First-principles data

With SevenNet-l3i5+D3(BJ) (machine-learned potential), we obtain for a neutral vacant lanthanum site (site 2 of 2) in La2YScO6 (Pm, monoclinic) (30-atom supercell, referenced to the pure elements) a ΔE_f of 10.75 eV. Calculations on a (11-20)-oriented surface of SrMgPd2 (R-3m, rhombohedral) (thickness t = 4.5 Å) with GGA-PBEsol yield a specific surface energy of 0.98 J m⁻². Calculations on hexagonal perovskite Ba5Nb4O15 with B3PW91 yield a calculated maximum gap around the Fermi energy of 4.534 eV and a calculated electronic gap between occupied and empty levels of 4.534 eV. Measurements on Ba5Nb4O15 (P-3m1) find a band gap of 3.78 eV (powder, diffuse reflectance). Calculations on a (110)-oriented surface of Sc3Ni2Ga (P4/mmm, tetragonal) (thickness t = 4.5 Å) with BEEF-vdW yield a work function of 3.42 eV. Calculations on Hf6Ti6TeS11Se12 (P31m, trigonal) with r2SCAN+D3(BJ) yield an a-axis length of 6.243 Å and a cell length c of 24.13 Å. With DFT-LDA, we obtain for a (100)-oriented surface of InAl2As3 (Pmn21, orthorhombic) (thickness t = 12.3 Å) (remark: doubtful: it includes the strain energy of another functional's geometry) a specific surface energy of 0.78 J m⁻². With SevenNet-0 (machine-learned potential), we obtain for Pd2Au2Al (I4/mmm, tetragonal) a formation energy of -0.51 eV/atom. Calculations on a (101)-oriented surface of HfV2Ga4 (I4/mmm, tetragonal) (thickness t = 16.0 Å) with HSE06 hybrid DFT yield a N(E) within ~0.2 eV of E_F of 0.343 states/eV per atom. With HSE06 hybrid DFT, we obtain for a (100)-oriented surface of Nb8Mn (I4/mmm, tetragonal) (thickness t = 14.5 Å) a N(E) within ~0.2 eV of E_F of 0.788 states/eV per atom. Calculations on ordered NaAl0.5Ga0.5PH (Cm, monoclinic) with PBEsol+D3 (remark: doubtful: it includes the strain energy of another functional's geometry) yield an E_mix (ref. NaAlPH and NaGaPH, both P63mc) of 1.607 meV atom⁻¹. Calculations on CaPt3Al2 (P6/mmm, hexagonal) with BEEF-vdW yield a N(E) within ~0.4 eV of E_F of 0.289 states/eV per atom. Calculations on Nb5W3 (P4/mmm, tetragonal) with GGA-PBEsol yield a N(E) within ~0.2 eV of E_F of 0.801 states/eV per atom, a Hill shear modulus of 65.09 GPa, a Hill Young's modulus E_H of 178.3 GPa, an elastic constant C11 of 368.2 GPa, an elastic constant C12 of 158.5 GPa and an elastic constant C13 of 162.4 GPa. Calculations on ordered PtS0.6Se1.2Te0.2 (P3m1, trigonal) with r2SCAN meta-GGA yield a N(E) within ~0.4 eV of E_F of 0.240 states/eV per atom. With HSE06 hybrid DFT, we obtain for the (11-20) surface of Zr4AsN2S (P-6m2) (5.1 Å film) a work function of 3.47 eV. With PET-OMat-S (machine-learned potential), we obtain for HfZr3Sb2P2 (P3m1) a formation energy of -1.10 eV/atom. With r2SCAN meta-GGA, we obtain for substitutional silicon on the germanium site in Sr3GeO5 (I4/mcm, tetragonal) (1 in every 4 substituted) an a-axis length of 6.879 Å, a cell length c of 11.13 Å, an average nearest-neighbor distance at the 4-coordinate dopant site of 1.637 Å and a relative change in mean atomic volume of -0.999 %. With HSE06 hybrid DFT, we obtain for a slab cut parallel to the (11-20) plane of ScInS2 (film thickness ~7 Å, plane indexed on the ordered lattice, O replacing the outermost S atoms) an electron affinity χ of 2.87 eV. Calculations on Nb4W2Mo3 (P-3m1, trigonal) with GGA-PBEsol yield a compression modulus of 244 GPa. Calculations on the (11-20) surface of AgInSe2 (P3m1) (8.6 Å film) with r2SCAN meta-GGA yield a specific surface energy of 0.17 J m⁻². With GGA-PBEsol, we obtain for RhAl4Ge (I41/amd, tetragonal) a N(E) within ~0.4 eV of E_F of 0.269 states/eV per atom. With r2SCAN meta-GGA, we obtain for a two-dimensional crystal of Ta2Mo3S5Se5 (Cm, monoclinic) (1-layer) (remark: doubtful: it includes the strain energy of another functional's geometry) a formation energy of -0.93 eV/atom. With r2SCAN meta-GGA, we obtain for neutral cobalt on the copper site (next to 3 Al, 2 Co, 2 Cu and 2 Ti) in Ti2CoCu3Al2 (Pm, monoclinic) (32-atom supercell, referenced to the pure elements) a ΔE_f of 0.15 eV. With HISS+SOC, we obtain for a (010)-oriented surface of K5AuCl4 (C2/m, monoclinic) (thickness t = 4.4 Å) an E_vac − E_VBM of 5.37 eV. With r2SCAN meta-GGA, we obtain for a (11-20)-oriented surface of Sc4Pt2AuAg (R-3m, rhombohedral) (thickness t = 9.3 Å) a N(E) within ~0.2 eV of E_F of 0.805 states/eV per atom.